## Ta6CN2 (P312)
vdW-DF3-opt2 results
calculated band-gap energy: 0.00 eV

## MnNiPdO6 (P312)
optB86b-vdW+U results
conduction-band effective mass: 1.66 m_e

## BAl4Sb5 (Cm)
DFT-HSE06 results
cell volume per atom: 26.8 Å³ per atom

## NbTa2Mo6 (P-31m)
PET-OMat-S (machine-learned potential) results
cell volume per atom: 16.5 Å³ per atom

## ordered Si0.5Sn0.5 (Imm2)
PBEsol on HSE06 bands + spin-orbit coupling results
mean transverse electron mobility (⊥ to the loading axis, 300 K): 2751 cm² V⁻¹ s⁻¹
isotropically averaged hole mobility (T = 300 K): 3066 cm² V⁻¹ s⁻¹
μ_p (∥ stress, 300 K): 5969 cm² V⁻¹ s⁻¹
mean hole mobility transverse to the applied stress at 300 K: 1614 cm² V⁻¹ s⁻¹

## Mg3ZnSe4 (Amm2), -2% biaxial strain in the (010) plane
DFT-r2SCAN results
d_max from Se to its first coordination shell: 2.603 angstrom
ε_⊥ (normal to the (010) plane): 2.134 %

## Sr2MgSb2 (Cmc21)
DFT-r2SCAN results
mean clamped-ion dielectric constant: 8.281
zero-frequency electronic refractive index (directional average): 2.878

## HfMoS2Te2 (P3m1)
rVV10 results
frequency of the lowest Γ-point optical mode (negative values denote imaginary frequencies): 20.11 cm-1

## CaZrCo2 (P4/mmm), on the lattice of CaZrIr2
HSE12 results
remark: doubtful; without LO-TO splitting
ω_max(Γ): 216 cm-1

## Lu2ZrN3 (P-3m1)
HSE12 results
calculated band-gap energy: 0.00 eV

## CaPdO3 (P6322)
B3PW91 results
calculated direct gap E_g,dir: 3.906 eV

## NiAu2AgIn (P3m1)
DFT-r2SCAN results
formation energy from the elements: 0.00 eV per atom

## MoMn2Al (Fm-3m), -1.5% biaxial strain in the (001) plane
rVV10 results
cell volume per atom: 12.7 Å³ per atom

## Ba2Zn3CdO6 (C2)
PBEsol+D3(BJ) results
cell volume per atom: 13.5 Å³ per atom

## PdAlSn (F-43m)
DFT-HSE06 results
near-Fermi-level density of states (DOS, window half-width ≈ 0.4 eV): 0.267 states/eV per atom

## In2GaTe2Se (P-3m1), +1.5% biaxial strain in the (11-20) plane
HSEsol results
calculated band-gap energy: 0.00 eV

## LiLuNiSn (F-43m), +2% biaxial strain in the (001) plane
DFT-PBEsol results
cell volume per atom: 16.7 Å³ per atom

## Sr4CoAu (P4/mmm)
DFT-r2SCAN results
near-Fermi-level density of states (DOS, window half-width ≈ 0.4 eV): 0.810 states/eV per atom
maximum local spin moment: 1.821 μB

## anatase-type stannic oxide (I41/amd)
MS-PBEl results
structural energy difference relative to the Cc form: -318.4 meV/atom

## Rb2Li2OBr2 (I4/mmm)
DFT-PBEsol results
remark: doubtful
directionally averaged hole effective mass (harmonic mean): 3.560 m_e

## NiPtAs2 (P-3m1)
RPA@r²SCAN results
formation energy from the elements: -0.26 eV per atom

## ferroelectric sodium nitrite
DFT-PBEsol results
formation energy from the elements: -0.96 eV per atom
experiment: formation enthalpy -358.7 kJ/mol (298 K)

## titanium nitride bromide (TiNBr) (R-3m), -1% uniaxial strain along [11-20]
optB88-vdW results
cell volume per atom: 16.4 Å³ per atom
experiment: unstrained TiNBr (Pmmn): volume 18.26 Å³/atom (diffraction)

## HgZnSe2 (P3m1), on the lattice of HgZnS2
vdW-DF3-opt1 results
calculated band-gap energy: 0.00 eV